DFT results

Within GGA-PBEsol, SnHgSeTe [Pmm2] (-3% uniaxial strain along [001]) is found to have a near-Fermi-level density of states (DOS, window half-width ≈ 0.2 eV) of 0.225 states/eV per atom, a mean Fermi velocity ⟨vF⟩ of 7.133 10⁵ m/s, an E_strained − E_unstrained of 2.688 meV per atom and a uniaxial tensile stress (negative in compression) of -1.106 GPa.

Within LDA, fluorite-type Al2Cu (initially in the Fm-3m phase) is found to have a near-Fermi-level density of states (DOS, window half-width ≈ 0.2 eV) of 0.276 states/eV per atom and a mean Fermi velocity ⟨vF⟩ of 11.43 10⁵ m/s.

intermetallic Rh3Co7 [P3m1] (-2% biaxial strain parallel to (0001)) was studied in LDA, where its near-Fermi-level density of states (DOS, window half-width ≈ 0.2 eV) equals 1.124 states/eV per atom, its spin polarisation near the Fermi level equals -13.44 % and its largest single-site spin moment (m_max) equals 1.642 μB.

intermetallic CoPtNiAl [Pmmm] was studied in r²SCAN, where its near-Fermi-level density of states (DOS, window half-width ≈ 0.2 eV) equals 0.472 states/eV per atom, its mean Fermi velocity ⟨vF⟩ equals 3.718 10⁵ m/s, its spin polarisation near the Fermi level equals -52.33 % and its largest single-site spin moment (m_max) equals 1.817 μB.

L12 Pt3Fe [Pm-3m] was studied in PW91 (remark: not the ground state), where its near-Fermi-level density of states (DOS, window half-width ≈ 0.2 eV) equals 1.004 states/eV per atom, its mean Fermi velocity ⟨vF⟩ equals 3.193 10⁵ m/s, its spin polarisation near the Fermi level equals -32.09 % and its largest single-site spin moment (m_max) equals 3.361 μB. Experiment gives it an ordered moment of 3.3 μB (Cu3Au type, for Fe, 0 K, saturation moment).

Within LDA, Re2S3Se [P3m1] is found to have a near-Fermi-level density of states (DOS, window half-width ≈ 0.2 eV) of 0.768 states/eV per atom.

B2 YAu [Pm-3m] (on the lattice of YZn) was studied in GGA-PBEsol, where its near-Fermi-level density of states (DOS, window half-width ≈ 0.2 eV) equals 0.611 states/eV per atom, its mean Fermi velocity ⟨vF⟩ equals 6.053 10⁵ m/s, its Voigt–Reuss–Hill shear modulus equals 37.72 GPa, its aggregate Young's modulus Y (VRH) equals 101.2 GPa, its stiffness matrix element C11 equals 149.9 GPa and its stiffness matrix element C12 equals 85.31 GPa.

β-titanium trichloride [P63/mcm] was studied in GGA-PBE (remark: doubtful), where its near-Fermi-level density of states (DOS, window half-width ≈ 0.2 eV) equals 0.569 states/eV per atom and its spin polarisation near the Fermi level equals 67.49 %.

Within GGA-PBEsol, cubic hafnium dihydride (remark: doubtful: the average over energy may be far from the value at the Fermi level itself, and can even change the other way) is found to have a near-Fermi-level density of states (DOS, window half-width ≈ 0.2 eV) of 0.401 states/eV per atom.

Within GGA-PBEsol, γ''-iron mononitride (3 GPa) (remark: doubtful) is found to have a near-Fermi-level density of states (DOS, window half-width ≈ 0.2 eV) of 0.675 states/eV per atom and a mean Fermi velocity ⟨vF⟩ of 3.578 10⁵ m/s.

Within LDA, intermetallic MnAu2 [I4/mmm] is found to have a near-Fermi-level density of states (DOS, window half-width ≈ 0.2 eV) of 0.350 states/eV per atom, a mean Fermi velocity ⟨vF⟩ of 7.438 10⁵ m/s, a spin polarisation near the Fermi level of -7.56 % and a largest single-site spin moment (m_max) of 3.823 μB. In the lab, MnAu2 (I4/mmm) shows an ordered moment of 3.6 μB (powder, for Mn, 0 K, neutron diffraction).

Within r²SCAN, vanadium molybdenum nitride (VMoN2) [R-3m] is found to have a near-Fermi-level density of states (DOS, window half-width ≈ 0.2 eV) of 0.795 states/eV per atom and a mean Fermi velocity ⟨vF⟩ of 3.985 10⁵ m/s.

SiPb [P63mc] was studied in r²SCAN (remark: doubtful), where its near-Fermi-level density of states (DOS, window half-width ≈ 0.2 eV) equals 0.043 states/eV per atom.

Within GGA-PBEsol, Sn2CSi [Pmm2] is found to have a near-Fermi-level density of states (DOS, window half-width ≈ 0.2 eV) of 0.323 states/eV per atom and a mean Fermi velocity ⟨vF⟩ of 7.290 10⁵ m/s.

Within GGA-PBEsol, Mn3ZnN [Pm-3m] (on the lattice of Ni3ZnN) is found to have a near-Fermi-level density of states (DOS, window half-width ≈ 0.2 eV) of 0.793 states/eV per atom, a spin polarisation near the Fermi level of -17.63 % and a largest single-site spin moment (m_max) of 1.317 μB. Experimentally, unstrained Mn3ZnN (cubic, Pm-3m) has an ordered moment of 0.617 μB (for Mn, 4.2 K, Mn I site).

intermetallic AgCu5Sn2 [Pmm2] (-0.8% biaxial strain parallel to (001)) was studied in GGA-PBEsol, where its near-Fermi-level density of states (DOS, window half-width ≈ 0.2 eV) equals 0.259 states/eV per atom and its mean in-plane normal stress in the tension-positive convention equals -1.046 GPa.

platinum copper silicide (Pt3Cu3Si2) [Pmmm] was studied in GGA-PBE, where its near-Fermi-level density of states (DOS, window half-width ≈ 0.2 eV) equals 0.483 states/eV per atom.

TaMoSeSTe2 [P3m1] was studied in LDA, where its near-Fermi-level density of states (DOS, window half-width ≈ 0.2 eV) equals 0.576 states/eV per atom.

Ti3CN2 [P-3m1] (+0.5% biaxial strain parallel to (11-20)) was studied in GGA-PBE (remark: doubtful: the k-mesh, or the interpolation on it, may be too coarse), where its near-Fermi-level density of states (DOS, window half-width ≈ 0.2 eV) equals 0.396 states/eV per atom.

Within LDA, intermetallic Fe4CoPt3 [I4/mmm] (+2.4% biaxial strain parallel to (001)) is found to have a near-Fermi-level density of states (DOS, window half-width ≈ 0.2 eV) of 0.946 states/eV per atom, a spin polarisation near the Fermi level of -54.26 % and a largest single-site spin moment (m_max) of 2.807 μB.

Within GGA-PBEsol, FeB-type titanium monosilicide [Pnma] (7.5 GPa) is found to have a near-Fermi-level density of states (DOS, window half-width ≈ 0.2 eV) of 0.279 states/eV per atom.

Ti2SiGe [C2/m] was studied in GGA-PBEsol, where its near-Fermi-level density of states (DOS, window half-width ≈ 0.2 eV) equals 0.527 states/eV per atom and its mean Fermi velocity ⟨vF⟩ equals 3.525 10⁵ m/s.

Within LDA, IrNi3GeSi3 [Pm] is found to have a near-Fermi-level density of states (DOS, window half-width ≈ 0.2 eV) of 0.274 states/eV per atom.

intermetallic Sn2MgIn [Fm-3m] was studied in GGA-PBE (remark: doubtful), where its near-Fermi-level density of states (DOS, window half-width ≈ 0.2 eV) equals 0.516 states/eV per atom and its mean Fermi velocity ⟨vF⟩ equals 8.577 10⁵ m/s.